Relaxed structures from a DFT study of Cd on Ta's site in SrBi2Ta2O9 (Cmc21)

They can include metastable forms and reference structures, such as a clean host or a free molecule. Learned potentials proposed many of the starting structures, and made any amorphous part.

A periodic cell (Bi16CdO72Sr8Ta15, charge -2, net moment 1 μB), relaxed in HSE06 with forces of up to 0.11 eV/Å left:
112
Lattice="0 0 -11.1166 0 11.1055 -5.5583 12.5713 -2.7764 0" pbc="T T T"
O 10.329 8.421 -15.569
O 1.669 8.402 -15.402
O 6.235 8.499 -15.111
O 12.52 3.917 -14.112
O 8.642 4.607 -14.119
O 3.91 7.337 -14.115
Ta 10.485 4.177 -14
Ta 2.077 6.934 -14.031
Sr 0.051 9.712 -13.953
Bi 5.047 3.995 -13.458
Bi 7.568 6.748 -13.446
Bi 5.002 9.516 -13.436
O 10.421 2.687 -12.782
O 2.081 5.417 -12.843
O 10.323 8.222 -12.753
O 1.69 2.673 -12.615
O 10.869 5.494 -12.621
O 1.648 8.156 -12.572
O 6.277 2.638 -12.344
O 6.328 5.411 -12.345
O 6.252 8.189 -12.328
O 8.657 0.978 -11.384
O 12.535 1.665 -11.373
O 3.949 3.822 -11.375
O 8.634 6.535 -11.318
O 12.518 7.194 -11.317
O 3.938 9.238 -11.27
Ta 2.099 9.694 -11.257
Ta 10.509 1.378 -11.217
Ta 2.105 4.166 -11.243
Sr 12.551 4.152 -11.191
Ta 10.49 6.937 -11.214
Sr 0.065 1.395 -11.122
Bi 5.09 1.597 -10.688
Bi 7.608 4.39 -10.669
Bi 5.015 7.151 -10.671
Bi 7.583 -1.189 -10.633
O 2.187 0.077 -10.179
O 10.417 2.862 -9.998
O 2.107 5.694 -10.046
O 10.446 8.412 -9.977
O 1.668 2.967 -9.887
O 10.868 0.075 -9.845
O 10.868 5.6 -9.844
O 1.594 8.37 -9.819
O 6.324 0.166 -9.572
O 6.329 2.956 -9.583
O 6.332 5.684 -9.535
O 6.274 8.458 -9.548
O 12.385 -1.726 -8.56
O 8.604 -0.947 -8.608
O 12.524 3.842 -8.56
O 8.654 4.561 -8.568
O 3.901 7.332 -8.567
Ta 2.057 6.965 -8.477
Ta 10.492 -1.405 -8.418
Cd 2.142 1.385 -8.44
O 4.32 1.74 -8.41
Sr 0.028 4.124 -8.391
Ta 10.497 4.163 -8.434
Sr 12.564 6.962 -8.432
Bi 7.591 1.175 -7.889
Bi 5.093 4.016 -7.934
Bi 7.572 6.77 -7.91
Bi 5.022 9.526 -7.891
O 2.124 -0.361 -7.212
O 10.409 2.662 -7.213
O 2.071 5.481 -7.211
O 10.46 8.219 -7.228
O 10.896 5.469 -7.069
O 1.602 8.234 -7.096
O 10.848 -0.076 -7.047
O 1.57 2.816 -6.935
O 6.303 -0.132 -6.782
O 6.289 2.661 -6.781
O 6.338 5.431 -6.775
O 6.263 8.176 -6.787
O 3.916 9.248 -5.857
O 8.631 0.976 -5.787
O 3.951 3.841 -5.774
O 8.658 6.527 -5.823
O 12.542 7.213 -5.76
Ta 10.488 1.393 -5.651
O 12.488 1.688 -5.696
Ta 2.108 4.135 -5.704
Ta 10.493 6.949 -5.659
Ta 2.081 9.707 -5.695
Sr 0.034 1.39 -5.648
Sr 0.009 6.933 -5.635
Bi 7.552 -1.185 -5.116
Bi 5.055 1.604 -5.132
Bi 7.57 4.377 -5.119
Bi 5.03 7.146 -5.137
O 2.093 0.094 -4.462
O 10.367 2.881 -4.423
O 2.042 5.684 -4.442
O 10.861 0.059 -4.279
O 10.881 5.626 -4.292
O 1.701 2.872 -4.247
O 6.309 0.143 -4.015
O 6.281 2.929 -3.999
O 6.33 5.714 -3.998
O 12.56 -1.635 -3.016
O 8.65 -1.005 -3
O 3.926 1.756 -3.014
Ta 10.499 -1.375 -2.878
Ta 2.09 1.391 -2.907
Sr 0.019 4.17 -2.874
Bi 7.562 1.185 -2.323
O 2.091 -0.157 -1.748
O 10.901 -0.085 -1.5
O 6.284 -0.116 -1.214

A periodic cell (Bi16CdO72Sr8Ta15, charge +3), relaxed in DD-RSH-CAM with forces of up to 0.17 eV/Å left:
112
Lattice="0 0 -11.1166 0 11.1055 -5.5583 12.5713 -2.7764 0" pbc="T T T"
O 10.389 8.366 -15.505
O 1.629 8.379 -15.444
O 5.993 8.694 -15.08
O 12.528 3.974 -14.096
O 8.619 4.581 -14.086
Sr 12.489 6.913 -14.064
O 3.85 7.567 -14.05
Ta 10.473 4.164 -14.007
Ta 2.002 6.966 -14.026
Bi 7.497 6.712 -13.423
Bi 4.922 9.356 -13.407
Bi 5.024 3.979 -13.331
O 1.727 2.785 -12.689
O 10.422 2.765 -12.716
O 2.005 5.578 -12.726
O 10.381 8.293 -12.689
O 10.853 5.559 -12.647
O 1.62 8.321 -12.622
O 6.334 5.382 -12.289
O 6.105 8.066 -12.331
O 6.242 2.607 -12.247
O 3.792 9.63 -11.691
O 0.179 10.159 -11.551
O 8.642 0.939 -11.374
O 12.489 1.65 -11.415
O 3.917 3.892 -11.372
Sr 12.51 4.096 -11.26
Ta 2.053 4.152 -11.266
Sr 12.541 -1.356 -11.248
Ta 10.508 1.375 -11.216
O 8.635 6.62 -11.193
Ta 10.431 6.933 -11.242
Ta 1.951 9.604 -11.148
Bi 7.573 -1.102 -10.639
Bi 7.659 4.375 -10.566
Bi 5.021 6.955 -10.563
Bi 5.031 1.742 -10.54
O 1.544 2.902 -10.018
O 2.017 5.636 -9.962
O 10.879 0.051 -9.879
O 10.432 2.833 -9.947
O 10.977 5.619 -9.916
O 10.655 8.346 -9.939
O 2.77 -0.201 -9.844
O 1.63 8.38 -9.844
O 6.367 0.287 -9.634
O 6.22 8.397 -9.551
O 6.25 5.604 -9.496
O 6.413 3.008 -9.413
O 12.452 -1.735 -8.55
O 8.65 -0.943 -8.615
O 4.061 2.588 -8.65
O 12.532 3.91 -8.593
O 8.717 4.649 -8.612
O 3.845 7.239 -8.57
O 3.147 -0.6 -8.535
Cd 2.135 1.537 -8.451
Ta 2.024 6.857 -8.456
Ta 10.548 -1.406 -8.437
Sr 0.005 4.123 -8.43
Ta 10.548 4.183 -8.446
Sr 12.482 7.015 -8.416
Bi 7.62 0.997 -7.898
Bi 7.566 6.772 -7.861
Bi 5.026 9.472 -7.845
Bi 5.298 3.796 -7.709
O 10.574 8.279 -7.168
O 10.885 -0.008 -7.091
O 10.509 2.757 -7.138
O 10.932 5.541 -7.098
O 1.929 5.564 -7.113
O 1.572 8.309 -7.14
O 6.176 -0.305 -6.989
O 1.526 2.825 -6.901
O 6.3 5.307 -6.845
O 6.197 8.061 -6.741
O 6.35 2.483 -6.622
O 3.94 3.97 -6.085
O 8.647 6.586 -5.891
O 3.859 9.07 -5.947
O 8.668 0.913 -5.778
Ta 2.028 9.579 -5.775
Ta 10.463 1.371 -5.667
Ta 2.059 4.134 -5.684
Sr 12.515 4.115 -5.656
Ta 10.459 6.946 -5.674
Sr 12.542 -1.313 -5.607
O 12.557 1.655 -5.578
O 0.051 10.027 -5.639
Bi 4.93 7.187 -5.121
Bi 7.528 -1.309 -5.036
Bi 5.047 1.5 -4.963
Bi 7.571 4.307 -4.912
O 2.101 0.053 -4.409
O 10.393 2.844 -4.365
O 10.855 0.034 -4.294
O 10.823 5.587 -4.337
O 2.132 5.672 -4.349
O 1.856 2.859 -4.248
O 6.325 0.098 -4.045
O 6.372 5.801 -3.986
O 6.251 2.922 -3.913
O 8.654 -1.198 -3.111
O 0.05 1.21 -2.971
O 3.96 1.664 -2.954
Ta 10.508 -1.371 -2.907
Ta 2.104 1.404 -2.876
Sr 12.57 1.39 -2.908
Bi 7.515 1.198 -2.221
O 10.827 -0.042 -1.557
O 2.088 0.011 -1.467
O 6.322 -0.227 -1.252

A periodic cell (Bi16CdO72Sr8Ta15, charge +1), relaxed in DD-RSH-CAM:
112
Lattice="0 0 -11.1166 0 11.1055 -5.5583 12.5713 -2.7764 0" pbc="T T T"
O 10.362 8.365 -15.53
O 6.227 8.554 -15.111
O 8.672 4.621 -14.16
O 3.907 7.303 -14.185
O 12.526 3.986 -14.107
Ta 2.058 6.961 -14.084
Sr 0 9.699 -14.112
Ta 10.521 4.188 -14.039
Bi 5.07 4.141 -13.407
Bi 7.549 6.813 -13.442
Bi 4.936 9.509 -13.365
O 10.498 2.77 -12.752
O 1.713 8.421 -12.757
O 1.992 5.646 -12.678
O 10.878 5.566 -12.68
O 10.333 8.306 -12.707
O 6.233 2.632 -12.375
O 6.387 5.423 -12.367
O 6.19 8.148 -12.335
O 8.671 1.051 -11.503
O 0.098 10.062 -11.521
O 12.551 1.611 -11.388
O 3.974 3.957 -11.444
Ta 10.534 1.376 -11.271
Ta 2.126 4.185 -11.278
Sr 0.001 6.875 -11.31
Ta 10.495 6.929 -11.26
O 3.878 9.157 -11.31
Sr 0.056 1.433 -11.248
O 8.685 6.53 -11.247
Ta 2.016 9.604 -11.16
Bi 5.18 1.546 -10.889
Bi 4.943 7.19 -10.653
Bi 7.576 -1.201 -10.608
Bi 7.609 4.416 -10.606
O 10.513 2.824 -9.982
O 1.73 2.863 -10.035
O 10.866 0.037 -9.93
O 2.067 5.58 -9.899
O 11.004 5.597 -9.927
O 1.594 8.266 -9.92
O 10.599 8.371 -9.949
O 2.171 -0.245 -9.811
O 6.377 0.258 -9.682
O 6.202 2.954 -9.554
O 6.197 8.508 -9.592
O 6.287 5.64 -9.478
O 8.629 -0.897 -8.697
O 8.72 4.584 -8.67
O 12.398 -1.704 -8.552
O 3.866 7.387 -8.601
Ta 10.519 -1.399 -8.466
Cd 2.101 1.409 -8.496
Sr 0.033 4.124 -8.525
Ta 10.55 4.175 -8.483
O 0.002 6.636 -8.504
Ta 2.039 6.915 -8.415
Sr 12.541 6.991 -8.441
Bi 5.17 4.108 -8.009
Bi 7.607 1.116 -7.929
Bi 7.563 6.8 -7.876
Bi 4.939 9.458 -7.89
O 10.466 2.748 -7.182
O 1.62 8.337 -7.182
O 10.465 8.287 -7.207
O 10.857 -0.01 -7.135
O 1.596 2.921 -7.072
O 10.894 5.527 -7.141
O 6.453 -0.314 -6.963
O 2.155 5.584 -7.049
O 6.041 2.453 -6.823
O 6.399 5.333 -6.841
O 6.227 8.164 -6.824
O 3.906 0.711 -6.665
O 2.586 0.238 -6.632
O 8.662 0.983 -5.857
O 8.654 6.552 -5.865
O 3.904 9.23 -5.872
O 12.552 7.226 -5.764
Sr 12.553 -1.357 -5.742
Ta 10.49 1.394 -5.705
O 12.529 1.661 -5.709
Ta 2.034 4.086 -5.69
Sr 12.552 4.145 -5.71
Ta 10.5 6.962 -5.713
Ta 2.07 9.711 -5.681
O 3.894 3.61 -5.606
Bi 7.444 -1.152 -5.196
Bi 4.997 1.836 -5.106
Bi 5.012 7.206 -5.082
Bi 7.661 4.452 -5.025
O 1.588 2.734 -4.354
O 10.425 2.833 -4.395
O 10.868 5.594 -4.377
O 1.641 8.248 -4.428
O 10.875 0.022 -4.348
O 6.175 0.284 -4.278
O 2.015 5.529 -4.294
O 1.938 -0.174 -4.163
O 6.263 3.046 -4.016
O 6.409 5.812 -3.996
O 3.876 1.671 -3.376
O 8.639 -0.962 -2.99
Ta 10.459 -1.345 -2.929
O 0.026 1.182 -2.894
Ta 1.996 1.373 -2.935
Sr 0.02 4.195 -2.927
Bi 7.583 1.172 -2.318
O 10.894 -0.028 -1.583
O 1.808 2.821 -1.64
O 2.138 0.07 -1.476
O 6.207 -0.027 -1.258

A periodic cell (Bi16CdO72Sr8Ta15, net moment 1 μB), relaxed in DD-RSH-CAM with forces of up to 0.11 eV/Å left:
112
Lattice="0 0 -11.1166 0 11.1055 -5.5583 12.5713 -2.7764 0" pbc="T T T"
O 10.362 8.424 -15.536
O 1.697 8.389 -15.449
O 6.325 8.486 -15.071
O 12.522 3.978 -14.132
O 8.676 4.61 -14.137
O 3.915 7.348 -14.098
Ta 10.541 4.203 -14
Ta 2.083 6.972 -14.034
Sr 0.109 9.755 -14.004
Bi 7.574 6.758 -13.496
Bi 5.018 9.456 -13.381
Bi 5.074 3.958 -13.315
O 10.458 2.746 -12.762
O 2 5.518 -12.8
O 1.7 2.736 -12.67
O 10.89 5.547 -12.66
O 10.302 8.28 -12.715
O 1.645 8.252 -12.622
O 6.191 2.473 -12.267
O 6.43 5.373 -12.344
O 6.243 8.113 -12.339
O 3.924 3.938 -11.454
O 8.716 0.928 -11.445
O 12.536 1.678 -11.38
Ta 2.093 4.188 -11.263
O 12.517 7.221 -11.331
O 3.952 9.24 -11.321
Ta 2.135 9.715 -11.269
Bi 5.008 0.99 -11.225
Sr 0.094 1.409 -11.153
Ta 10.55 1.397 -11.219
O 8.688 6.405 -11.244
Sr 0.019 6.943 -11.232
Ta 10.577 6.965 -11.223
Bi 7.753 4.598 -10.665
Bi 5.067 7.069 -10.671
Bi 7.697 -1.189 -10.59
O 2.099 0.024 -10.121
O 10.451 2.861 -9.984
O 2.087 5.684 -10.011
O 10.455 8.393 -9.96
O 10.898 0.074 -9.876
O 1.662 2.967 -9.945
O 10.938 5.601 -9.878
O 1.62 8.379 -9.854
O 6.33 0.167 -9.804
O 6.281 8.457 -9.6
O 6.364 5.661 -9.532
O 5.203 2.476 -9.415
O 8.624 -0.855 -8.632
O 4.466 1.842 -8.572
O 12.567 3.885 -8.554
O 8.711 4.631 -8.592
O 3.92 7.346 -8.593
O 12.391 -1.69 -8.528
Cd 2.175 1.43 -8.486
Ta 2.045 6.982 -8.5
Sr 0.028 9.771 -8.452
Ta 10.536 -1.38 -8.416
Sr 0.068 4.148 -8.434
Ta 10.55 4.198 -8.448
Bi 4.987 9.361 -7.992
Bi 7.616 1.149 -7.79
Bi 7.65 6.791 -7.807
Bi 5.034 4.208 -7.568
O 10.478 2.731 -7.203
O 2.09 5.556 -7.177
O 10.509 8.296 -7.214
O 2.124 -0.231 -7.136
O 10.892 -0.026 -7.086
O 10.921 5.523 -7.106
O 1.645 8.293 -7.135
O 1.669 2.886 -6.969
O 6.339 -0.164 -6.811
O 6.235 8.156 -6.816
O 6.305 2.74 -6.734
O 6.376 5.519 -6.667
O 8.671 1.012 -5.902
O 8.698 6.592 -5.866
O 3.946 9.4 -5.889
O 12.545 7.207 -5.771
Sr 0.106 1.418 -5.707
Ta 10.546 1.421 -5.677
O 12.531 1.705 -5.724
O 3.971 4.012 -5.704
Ta 2.076 4.19 -5.689
Sr 0.022 6.975 -5.663
Ta 10.544 6.98 -5.663
Ta 2.09 9.716 -5.71
Bi 7.602 -1.215 -5.074
Bi 5.117 7.168 -5.073
Bi 5.144 1.605 -5.028
Bi 7.648 4.344 -4.997
O 2.083 0.065 -4.414
O 10.41 2.865 -4.415
O 1.994 5.686 -4.394
O 10.886 0.074 -4.339
O 1.732 2.874 -4.283
O 10.879 5.636 -4.328
O 6.407 0.172 -4.067
O 6.357 2.93 -3.956
O 6.413 5.769 -3.984
O 12.567 -1.593 -3.068
O 8.693 -0.942 -3.055
O 3.942 1.715 -2.997
Ta 10.565 -1.344 -2.895
Ta 2.09 1.411 -2.925
Sr 0.036 4.213 -2.889
Bi 7.686 1.15 -2.331
O 2.034 -0.062 -1.692
O 10.94 -0.033 -1.555
O 6.342 -0.177 -1.364

A periodic cell (Bi16CdO72Sr8Ta15, charge -1), relaxed in DD-RSH-CAM with forces of up to 0.28 eV/Å left:
112
Lattice="0 0 -11.1166 0 11.1055 -5.5583 12.5713 -2.7764 0" pbc="T T T"
O 1.676 8.386 -15.461
O 10.375 8.413 -15.549
O 6.319 8.446 -15.087
O 12.535 3.961 -14.131
O 8.681 4.614 -14.134
O 3.906 7.354 -14.133
Ta 10.525 4.206 -14.015
Ta 2.07 6.967 -14.048
Sr 0.121 9.781 -14.012
Bi 7.555 6.744 -13.521
Bi 5.027 9.466 -13.403
Bi 5.054 3.962 -13.331
O 10.454 2.745 -12.769
O 2.027 5.512 -12.812
O 10.902 5.543 -12.667
O 10.31 8.272 -12.723
O 1.653 8.257 -12.635
O 6.418 5.373 -12.36
O 6.243 8.122 -12.353
O 6.214 2.525 -12.252
O 3.908 3.87 -11.453
O 8.706 0.941 -11.422
O 12.539 1.688 -11.393
Ta 2.084 4.186 -11.268
O 8.687 6.394 -11.264
O 12.519 7.222 -11.335
O 3.946 9.252 -11.333
Ta 2.127 9.723 -11.28
Ta 10.546 1.398 -11.229
Sr 0.018 6.949 -11.242
Ta 10.571 6.959 -11.232
Sr 0.092 1.405 -11.128
Bi 5.047 1.185 -10.986
Bi 7.722 4.606 -10.678
Bi 7.695 -1.238 -10.591
Bi 5.037 7.13 -10.639
O 2.105 0.012 -10.104
O 10.449 2.862 -9.994
O 1.65 2.964 -9.951
O 2.096 5.681 -10.023
O 10.449 8.388 -9.968
O 10.896 0.078 -9.883
O 10.94 5.598 -9.885
O 1.615 8.377 -9.865
O 6.35 0.082 -9.717
O 6.264 8.494 -9.59
O 6.359 5.69 -9.546
O 5.593 2.512 -9.326
O 8.625 -0.892 -8.649
O 12.563 3.874 -8.573
O 8.711 4.632 -8.597
O 3.906 7.369 -8.602
O 12.388 -1.677 -8.538
Cd 2.345 1.464 -8.5
O 4.612 1.849 -8.488
Ta 10.548 4.192 -8.456
Ta 2.049 6.986 -8.503
Sr 0.023 9.768 -8.46
Ta 10.529 -1.382 -8.423
Sr 0.065 4.13 -8.43
Bi 7.498 1.174 -7.85
Bi 5.009 9.457 -7.909
Bi 7.618 6.778 -7.818
Bi 5.023 4.092 -7.656
O 10.482 2.732 -7.205
O 2.089 5.55 -7.189
O 10.51 8.288 -7.22
O 2.115 -0.208 -7.134
O 10.879 -0.028 -7.087
O 10.928 5.516 -7.112
O 1.629 8.287 -7.141
O 1.665 2.877 -6.988
O 6.324 -0.168 -6.784
O 6.237 8.171 -6.801
O 6.374 5.483 -6.697
O 6.351 2.772 -6.645
O 8.66 1.021 -5.892
O 8.697 6.585 -5.868
O 3.928 9.349 -5.877
O 12.549 7.212 -5.784
Sr 0.109 1.418 -5.736
Ta 10.509 1.411 -5.685
O 12.531 1.691 -5.731
O 3.955 3.94 -5.728
Ta 2.072 4.176 -5.706
Sr 0.017 6.954 -5.669
Ta 10.54 6.97 -5.676
Ta 2.079 9.718 -5.713
Bi 7.588 -1.189 -5.069
Bi 7.591 4.324 -5.06
Bi 5.084 7.146 -5.091
Bi 5.118 1.614 -5.029
O 2.085 0.06 -4.412
O 10.422 2.864 -4.418
O 2.013 5.681 -4.41
O 10.877 0.066 -4.342
O 1.715 2.868 -4.294
O 10.893 5.631 -4.336
O 6.388 0.18 -4.031
O 6.385 5.744 -3.996
O 6.33 2.933 -3.931
O 12.566 -1.604 -3.074
O 8.687 -0.955 -3.04
O 3.927 1.746 -3.013
Ta 10.552 -1.348 -2.903
Ta 2.078 1.417 -2.924
Sr 0.021 4.208 -2.907
Bi 7.637 1.172 -2.292
O 2.05 -0.066 -1.695
O 10.936 -0.038 -1.556
O 1.673 2.731 -1.558
O 6.304 -0.121 -1.268

A periodic cell (Bi16CdO72Sr8Ta15, charge -2, net moment 1 μB), relaxed in DD-RSH-CAM with forces of up to 0.18 eV/Å left:
112
Lattice="0 0 -11.1166 0 11.1055 -5.5583 12.5713 -2.7764 0" pbc="T T T"
O 10.352 8.381 -15.548
O 1.65 8.369 -15.439
O 6.195 8.548 -15.107
O 12.519 3.924 -14.127
O 8.668 4.611 -14.132
O 3.883 7.338 -14.139
Ta 10.507 4.177 -14.005
Ta 2.051 6.931 -14.045
Sr 0.067 9.724 -13.974
Bi 5.055 4.007 -13.407
Bi 7.583 6.736 -13.391
Bi 4.993 9.478 -13.368
O 10.45 2.72 -12.76
O 2.042 5.444 -12.833
O 10.378 8.253 -12.728
O 10.881 5.51 -12.648
O 1.634 8.169 -12.604
O 6.259 2.597 -12.369
O 6.368 5.369 -12.35
O 6.216 8.132 -12.332
O 8.686 0.971 -11.412
O 12.533 1.66 -11.394
O 3.926 3.832 -11.41
Ta 2.086 4.158 -11.257
O 8.656 6.557 -11.345
O 12.518 7.168 -11.311
O 3.911 9.216 -11.297
Ta 2.078 9.681 -11.258
Ta 10.533 1.372 -11.226
Sr 12.55 4.145 -11.212
Ta 10.51 6.931 -11.219
Sr 0.075 1.381 -11.141
Bi 5.147 1.601 -10.715
Bi 7.589 -1.182 -10.573
Bi 7.624 4.397 -10.61
Bi 5.018 7.142 -10.609
O 2.105 0.01 -10.157
O 10.441 2.824 -9.978
O 2.071 5.664 -10.033
O 10.481 8.377 -9.954
O 10.873 0.054 -9.877
O 1.645 2.954 -9.934
O 10.863 5.574 -9.872
O 1.579 8.341 -9.841
O 6.367 0.221 -9.588
O 6.307 2.996 -9.613
O 6.235 8.499 -9.554
O 6.379 5.73 -9.533
O 12.382 -1.715 -8.588
O 8.622 -0.96 -8.617
O 12.518 3.843 -8.573
O 8.671 4.555 -8.582
O 3.873 7.329 -8.585
Cd 2.133 1.383 -8.452
Ta 2.037 6.955 -8.489
Sr 12.561 6.959 -8.455
Ta 10.514 -1.407 -8.425
O 4.279 1.843 -8.428
Sr 0.035 4.118 -8.42
Ta 10.514 4.155 -8.439
Bi 7.587 6.767 -7.862
Bi 7.607 1.149 -7.82
Bi 5.157 3.978 -7.845
Bi 5.022 9.514 -7.838
O 2.078 -0.337 -7.172
O 10.433 2.686 -7.189
O 2.032 5.5 -7.197
O 10.487 8.248 -7.208
O 10.865 -0.057 -7.077
O 10.899 5.476 -7.1
O 1.583 8.237 -7.13
O 1.54 2.84 -6.948
O 6.335 -0.183 -6.791
O 6.386 5.399 -6.783
O 6.23 8.139 -6.791
O 6.343 2.647 -6.736
O 3.892 9.245 -5.87
O 8.663 0.948 -5.802
O 3.934 3.836 -5.813
O 8.68 6.52 -5.842
O 12.531 7.184 -5.788
Sr 0.045 1.375 -5.67
Ta 10.515 1.386 -5.653
O 12.488 1.684 -5.686
Ta 2.092 4.126 -5.72
Sr 0.005 6.922 -5.657
Ta 10.513 6.943 -5.665
Ta 2.055 9.689 -5.713
Bi 7.556 -1.187 -5.069
Bi 5.08 1.622 -5.061
Bi 7.598 4.396 -5.056
Bi 5.029 7.169 -5.08
O 2.067 0.053 -4.438
O 10.388 2.845 -4.397
O 2.016 5.648 -4.424
O 10.881 0.034 -4.307
O 1.699 2.845 -4.279
O 10.889 5.603 -4.322
O 6.355 0.181 -4.019
O 6.261 2.977 -3.988
O 6.374 5.766 -4.005
O 12.565 -1.631 -3.027
O 8.679 -1.002 -3.026
O 3.91 1.737 -3.041
Ta 10.526 -1.379 -2.887
Ta 2.077 1.385 -2.918
Sr 0.028 4.168 -2.896
Bi 7.595 1.164 -2.292
O 2.064 -0.135 -1.73
O 10.913 -0.07 -1.533
O 1.686 2.684 -1.533
O 6.319 -0.136 -1.221

A periodic cell (Bi16CdO72Sr8Ta15, charge -3), relaxed in DD-RSH-CAM:
112
Lattice="0 0 -11.1166 0 11.1055 -5.5583 12.5713 -2.7764 0" pbc="T T T"
O 10.371 8.401 -15.551
O 1.656 8.377 -15.434
O 6.215 8.522 -15.13
O 12.524 3.923 -14.127
O 8.675 4.629 -14.105
O 3.883 7.34 -14.133
Ta 10.495 4.189 -14.008
Ta 2.062 6.937 -14.043
Sr 0.08 9.749 -13.974
Bi 5.061 3.957 -13.396
Bi 7.577 6.715 -13.425
Bi 5.014 9.487 -13.389
O 10.432 2.721 -12.767
O 2.044 5.452 -12.825
O 10.401 8.26 -12.734
O 1.685 2.697 -12.649
O 10.899 5.513 -12.645
O 1.641 8.184 -12.606
O 6.273 2.617 -12.356
O 6.362 5.373 -12.352
O 6.224 8.132 -12.344
O 8.68 0.983 -11.396
O 12.518 1.683 -11.412
O 3.916 3.83 -11.358
O 8.673 6.554 -11.374
Ta 2.081 4.166 -11.254
O 12.525 7.163 -11.305
O 3.916 9.254 -11.32
Ta 2.086 9.695 -11.264
Ta 10.529 1.385 -11.232
Sr 12.557 4.161 -11.212
Ta 10.514 6.933 -11.226
Sr 0.076 1.382 -11.131
Bi 7.59 -1.183 -10.597
Bi 7.612 4.391 -10.643
Bi 5.045 7.142 -10.625
Bi 5.024 1.598 -10.497
O 2.115 0.027 -10.147
O 10.444 2.84 -9.983
O 2.057 5.67 -10.028
O 10.49 8.384 -9.964
O 10.879 0.073 -9.875
O 1.59 2.967 -9.944
O 10.866 5.586 -9.865
O 1.593 8.354 -9.839
O 6.363 0.174 -9.569
O 6.337 2.999 -9.594
O 6.407 5.759 -9.583
O 6.232 8.518 -9.559
O 12.395 -1.692 -8.587
O 8.641 -0.943 -8.611
O 12.519 3.86 -8.568
O 8.676 4.565 -8.574
O 3.876 7.324 -8.594
O 4.298 1.893 -8.518
Ta 2.049 6.961 -8.488
Sr 12.567 6.958 -8.451
Ta 10.528 -1.392 -8.426
Cd 2.206 1.426 -8.445
Sr 0.025 4.133 -8.419
Ta 10.513 4.163 -8.44
Bi 5.042 3.853 -7.905
Bi 7.576 6.725 -7.851
Bi 7.597 1.141 -7.828
Bi 5.045 9.53 -7.847
O 2.046 -0.3 -7.165
O 10.435 2.69 -7.192
O 2.037 5.503 -7.196
O 10.497 8.246 -7.212
O 10.876 -0.048 -7.071
O 10.9 5.481 -7.092
O 1.598 8.247 -7.122
O 1.504 2.849 -6.95
O 6.345 -0.187 -6.78
O 6.222 8.13 -6.796
O 6.328 2.653 -6.717
O 6.393 5.41 -6.738
O 3.899 9.266 -5.867
O 8.667 0.957 -5.805
O 3.897 3.774 -5.817
O 8.696 6.539 -5.829
O 12.542 7.189 -5.782
Sr 0.045 1.365 -5.681
Ta 10.513 1.395 -5.651
O 12.485 1.708 -5.683
Ta 2.071 4.128 -5.713
Ta 10.518 6.953 -5.662
Ta 2.071 9.7 -5.706
Sr 0.011 6.939 -5.65
Bi 7.568 -1.179 -5.056
Bi 5.07 1.599 -5.091
Bi 7.534 4.376 -5.127
Bi 5.056 7.138 -5.112
O 2.065 0.062 -4.434
O 10.386 2.86 -4.404
O 2.025 5.653 -4.423
O 10.888 0.045 -4.305
O 1.674 2.849 -4.271
O 10.899 5.616 -4.312
O 6.359 0.19 -4.023
O 6.226 2.977 -4.01
O 6.355 5.742 -4.005
O 3.902 1.742 -3.051
O 12.567 -1.634 -3.027
O 8.693 -1.026 -3.044
Ta 10.528 -1.379 -2.888
Ta 2.072 1.39 -2.917
Sr 0.018 4.184 -2.892
Bi 7.564 1.202 -2.252
O 2.058 -0.124 -1.723
O 10.908 -0.067 -1.53
O 6.375 -0.206 -1.25
